Simulation summary

## dolomite-type SrSn(BO3)2 in R-3, no. 148
r2SCAN results
average linear thermal expansion coefficient at room temperature: 4.5 ppm/°C
mean coefficient of linear thermal expansion from 300 to 1000 K: 5.7 ppm/°C
direction-averaged linear thermal expansivity at room temperature from a full quasi-harmonic calculation: 4.5 ppm/°C
mean Gruneisen coefficient γ(300 K): 0.64
thermal pressure coefficient at room temperature: 1.4 MPa/K
volumetric expansion from zero-point vibrations relative to the static lattice: 0.67 % of volume

## tetragonal BaAu2O4 in I4_1/a, no. 88
r2SCAN results
average linear thermal expansion coefficient at room temperature: 7.9 ppm/°C
mean coefficient of linear thermal expansion from 300 to 1000 K: 8.9 ppm/°C
direction-averaged linear thermal expansivity at room temperature from a full quasi-harmonic calculation: 8.2 ppm/°C
mean Gruneisen coefficient γ(300 K): 1.06
thermal pressure coefficient at room temperature: 2.3 MPa/K
volumetric expansion from zero-point vibrations relative to the static lattice: 0.56 % of volume

## cubic Lu2Sn2O7 (lutetium stannate) in Fd-3m, no. 227
r2SCAN results
average linear thermal expansion coefficient at room temperature: 9.2 ppm/°C
mean coefficient of linear thermal expansion from 300 to 1000 K: 10.3 ppm/°C
direction-averaged linear thermal expansivity at room temperature from a full quasi-harmonic calculation: 9.8 ppm/°C
mean Gruneisen coefficient γ(300 K): 2.00
thermal pressure coefficient at room temperature: 5.2 MPa/K
volumetric expansion from zero-point vibrations relative to the static lattice: 0.64 % of volume
experimental value: linear thermal expansion coefficient 8.97 10⁻⁶/K (powder, 298 to 1273 K, high-temperature X-ray diffraction)

## monoclinic ordered Mg0.75Zn0.25O in Cm, no. 8
r2SCAN results
average linear thermal expansion coefficient at room temperature: 4.7 ppm/°C
mean coefficient of linear thermal expansion from 300 to 1000 K: 6.7 ppm/°C
direction-averaged linear thermal expansivity at room temperature from a full quasi-harmonic calculation: 4.8 ppm/°C
mean Gruneisen coefficient γ(300 K): 0.68
thermal pressure coefficient at room temperature: 1.8 MPa/K
volumetric expansion from zero-point vibrations relative to the static lattice: 0.87 % of volume

## lithium niobate-type magnesium titanate
r2SCAN results
average linear thermal expansion coefficient at room temperature: 7.8 ppm/°C
mean coefficient of linear thermal expansion from 300 to 1000 K: 9.5 ppm/°C
direction-averaged linear thermal expansivity at room temperature from a full quasi-harmonic calculation: 8.1 ppm/°C
mean Gruneisen coefficient γ(300 K): 1.33
thermal pressure coefficient at room temperature: 3.9 MPa/K
volumetric expansion from zero-point vibrations relative to the static lattice: 0.83 % of volume
experimental value: MgTiO3 (R-3): linear thermal expansion coefficient 9.2 10⁻⁶/K (313 to 673 K, commercial dielectric ceramic grade)

## orthorhombic NiGe in Pnma
r2SCAN results
average linear thermal expansion coefficient at room temperature: 12.1 ppm/°C
direction-averaged linear thermal expansivity at room temperature from a full quasi-harmonic calculation: 12.9 ppm/°C
electronic thermal expansion coefficient αel: 0.1 ppm/°C
mean Gruneisen coefficient γ(300 K): 1.78
thermal pressure coefficient at room temperature: 5.2 MPa/K
volumetric expansion from zero-point vibrations relative to the static lattice: 0.52 % of volume

## hexagonal VGe2 (vanadium digermanide) in P6_222, no. 180
r2SCAN results
average linear thermal expansion coefficient at room temperature: 12.1 ppm/°C
mean coefficient of linear thermal expansion from 300 to 1000 K: 12.7 ppm/°C
direction-averaged linear thermal expansivity at room temperature from a full quasi-harmonic calculation: 13.0 ppm/°C
electronic thermal expansion coefficient αel: -0.1 ppm/°C
mean Gruneisen coefficient γ(300 K): 1.87
thermal pressure coefficient at room temperature: 5.0 MPa/K

## hexagonal YPtP in P-6m2, no. 187
r2SCAN results
average linear thermal expansion coefficient at room temperature: 9.1 ppm/°C
mean coefficient of linear thermal expansion from 300 to 1000 K: 9.6 ppm/°C
direction-averaged linear thermal expansivity at room temperature from a full quasi-harmonic calculation: 9.6 ppm/°C
mean Gruneisen coefficient γ(300 K): 1.72
thermal pressure coefficient at room temperature: 3.5 MPa/K
volumetric expansion from zero-point vibrations relative to the static lattice: 0.35 % of volume

## A15 trimolybdenum silicide in Pm-3n, no. 223
r2SCAN results
average linear thermal expansion coefficient at room temperature: 5.8 ppm/°C
mean coefficient of linear thermal expansion from 300 to 1000 K: 6.3 ppm/°C
direction-averaged linear thermal expansivity at room temperature from a full quasi-harmonic calculation: 5.9 ppm/°C
mean Gruneisen coefficient γ(300 K): 1.75
thermal pressure coefficient at room temperature: 4.5 MPa/K
volumetric expansion from zero-point vibrations relative to the static lattice: 0.33 % of volume
experimental value: linear thermal expansion coefficient 6.98 10⁻⁶/K (A15, 298 to 1273 K)

## 2H-tin disulfide
r2SCAN+rVV10 results
average linear thermal expansion coefficient at room temperature: 11.1 ppm/°C
mean coefficient of linear thermal expansion from 300 to 1000 K: 11.7 ppm/°C
direction-averaged linear thermal expansivity at room temperature from a full quasi-harmonic calculation: 12.2 ppm/°C
mean Gruneisen coefficient γ(300 K): 0.49
thermal pressure coefficient at room temperature: 0.80 MPa/K
volumetric expansion from zero-point vibrations relative to the static lattice: 0.45 % of volume

## orthorhombic ordered Sc0.5Al0.5N in Pmc2_1, no. 26
r2SCAN results
average linear thermal expansion coefficient at room temperature: 3.7 ppm/°C
mean coefficient of linear thermal expansion from 300 to 1000 K: 5.4 ppm/°C
direction-averaged linear thermal expansivity at room temperature from a full quasi-harmonic calculation: 3.8 ppm/°C
mean Gruneisen coefficient γ(300 K): 0.68
thermal pressure coefficient at room temperature: 1.6 MPa/K
volumetric expansion from zero-point vibrations relative to the static lattice: 0.72 % of volume

## monoclinic FeO (iron(II) oxide) in C2/c, no. 15
r2SCAN+U results
average linear thermal expansion coefficient at room temperature: 11.0 ppm/°C
mean coefficient of linear thermal expansion from 300 to 1000 K: 12.3 ppm/°C
direction-averaged linear thermal expansivity at room temperature from a full quasi-harmonic calculation: 11.8 ppm/°C
mean Gruneisen coefficient γ(300 K): 1.51
thermal pressure coefficient at room temperature: 5.1 MPa/K
volumetric expansion from zero-point vibrations relative to the static lattice: 0.75 % of volume
experimental value: FeO (Fm-3m): linear thermal expansion coefficient 12 10⁻⁶/K